Compound	Space group	Case	Method	Remark	Maximum zone-center phonon frequency (no LO-TO splitting) [cm^-1]	observed
In3Ga3AlAs7	R3m, no. 160	with the lattice vectors of In3Ga3AlSb7	r²SCAN	without LO-TO splitting	289	-
Al6As5Sb	P-4m2, no. 115	P = 2 GPa	r²SCAN	without LO-TO splitting	396	-
HgSnBiP	I2_12_12_1, no. 24	-	PET-OMat-S (machine-learned potential)	without LO-TO splitting	276	-
ZrMoSeTe3	P3m1, no. 156	-	r2SCAN+rVV10	without LO-TO splitting	276	-
KBaSc2O6	P4/mmm	-	PBEsol	without LO-TO splitting	569	-
Zn7S3Te4	Imm2, no. 44	under +1.5% shear between [001] and [100]	HSE06	without LO-TO splitting	320	-
ZrMo2O8	Pmn2_1, no. 31	-2% strain applied along the [001] axis	PBEsol	doubtful: the cell isn't fully relaxed; without LO-TO splitting	1001	-
ThOHF	R-3m, no. 166	-	r2SCAN+D4	without LO-TO splitting	1427	-
TiGaAl	P-6m2	-	PBEsol	without LO-TO splitting	355	-
hexagonal NbB2	-	-	PET-OMAD-S (machine-learned potential)	without LO-TO splitting	764	-
LiSiNO	Pmmn	on the lattice of LiTiNO	r²SCAN	without LO-TO splitting	752	-
CdI2-type SnSe2	-	under +1.12% shear between [11-20] and [0001]	LDA	without LO-TO splitting	242	-
wolframite-type NiWO4	-	-2% (001) biaxial strain	SevenNet-0 (machine-learned potential)	not the ground state; without LO-TO splitting	838	unstrained NiWO4 (monoclinic wolframite, P2/c): highest zone-centre phonon 892 cm⁻¹ (single crystal, 300 K, polarized Raman scattering)
Rh4Ni2AlIn5	I4/mmm, no. 139	with the lattice vectors of Co4Ni2AlIn5	r²SCAN	without LO-TO splitting	308	-
Mg2PbGeAs4	I-4, no. 82	-	r²SCAN	without LO-TO splitting	303	-
GaAlAsSb	Pmc2_1, no. 26	+0.5% (100) biaxial strain	PBEsol	without LO-TO splitting	344	-